DFT results

DFT-HSE06 predicts that Fe2Pd8Sb [C2/m, No. 12] (remark: doubtful: it includes the strain energy of another functional's geometry) has a ΔH_f of -0.4 eV per atom.

DFT-PBEsol gives the (010) surface of Au2GaTe3 [Cc] (19.7 Å film) an E_surf of 0.3 J m-2.

DFT-PBEsol predicts that the (100) surface of MgLaAgSi2 [I-4m2] (4.2 Å film) has an electronic density of states near the Fermi level (within about 0.2 eV) of 0.504 states/eV per atom.

HSE03 predicts that the (110) surface of SnGe2Si2 [C2/m] (8.0 Å film, hydrogen-capped) has an EA of 3.1 eV.

DFT-r2SCAN predicts that gallium antimonide [I-4m2, No. 119] has an electronic density of states near the Fermi level (within about 0.2 eV) of 0.366 states/eV per atom and an average band velocity magnitude at E_F of 12.62 10⁵ m/s.

r²SCAN+SOC gives TiIn2 [Cmmm, No. 65] a V/N of 20 A^3/atom.

optB88-vdW predicts that Y2Ni3Cu [P63/mmc, No. 194] has an electronic density of states near the Fermi level (within about 0.4 eV) of 0.600 states/eV per atom.

DFT (LDA) predicts that the (110) surface of PdNiSb [F-43m] (6.2 Å film) has an electronic density of states near the Fermi level (within about 0.2 eV) of 0.853 states/eV per atom.

DFT-PBEsol predicts that Y2N [R-3m, No. 166] has an electronic density of states near the Fermi level (within about 0.2 eV) of 0.891 states/eV per atom and an average band velocity magnitude at E_F of 2.751 10⁵ m/s.

HISS predicts that a neutral As monovacancy (VAs) (site 3 of 4) in a sheet of silicon diarsenide (48-atom cell) has a calculated electronic gap between occupied and empty levels of 0.879 eV, a total spin moment per cell of 1 μ_B and a maximum local spin moment of 0.224 μ_B.

DFT-PBEsol predicts that ZrIrNiAl (1 1 0) [F-43m, No. 216] (6.6 Å film) has a calculated bandgap of 0.0 eV.

DFT (LDA) predicts that a Cd-for-Mg substitution (CdMg) in half-Heusler MgNiSb (12.5% Cd) has an electronic density of states near the Fermi level (within about 0.4 eV) of 0.472 states/eV per atom.

DFT-r2SCAN predicts that MoCoNi2Si5 (0 1 0) [Imm2, No. 44] (7.6 Å film) has a work function φ of 4.5 eV.

DFT-PBEsol gives Bi substituting for Po in K5CoPoO2 [P4/mmm] (1 in 4) a total spin moment per cell of 9 μ_B and a maximum local spin moment of 1.762 μ_B.

HSEsol gives a Hf-for-Ca substitution (HfCa) in grossite calcium dialuminate (1 in 4) (remark: doubtful: the moment doesn't fit the electron count, so bands are partly filled on this k-mesh) a calculated maximum gap around the Fermi energy of 5.073 eV, a calculated electronic gap between occupied and empty levels of 0.000 eV, a total spin moment per cell of 0.750 μ_B and a maximum local spin moment of 0.373 μ_B.

r²SCAN+D3(BJ)-ATM gives Sc2Zn2O5 (10-10) [P-3m1, No. 164] (11.0 Å film) an EA of 3.4 eV.

DFT (LDA) predicts that Sn4GeTe5 (1 0 0) [I4, No. 79] (4.9 Å film) has a calculated lowest direct band-gap energy E_dir of 0.573 eV.

HSE12s predicts that the (010) surface of CsSnF2Br [Cm] (7.1 Å film) has an EA of 2.2 eV.

AM05 predicts that gallium(II) sulfide (0 0 1) [Pnnm, No. 58] (10.9 Å film) has an ionization potential of 5.2 eV. In experiments on GaS (P63/mmc), the ionisation energy is 6.5 eV (ultraviolet photoemission in ultrahigh vacuum).

PET-OMAD-S (machine-learned potential) predicts that Pd4Au4Bi [I4/mmm, No. 139] has a minimum optical phonon frequency ω_min at the Γ point (imaginary modes negative) of 67.62 cm-1.

HISS predicts that a two-dimensional crystal of copper aluminum ditelluride [Pm, No. 6] (2 layers) has an EA of 3.1 eV.

DFT-HSE06 gives a neutral Sc monovacancy (VSc) (site 1 of 4) in Sc4In2AlN7 [Cm, No. 8] (42-atom cell) (remark: doubtful) a total spin moment per cell of 3 μ_B.

vdW-DF2 predicts that a La-for-Ba substitution (LaBa) in Ba2SrS3 [P-3m1, No. 164] (1 in 18) (remark: doubtful: it includes the strain energy of another functional's geometry) has a substitution energy of 0.4 eV.

r²SCAN+D3(BJ) gives In3P2As (1 0 0) [C2, No. 5] (18.9 Å film) an ionization potential of 5.2 eV.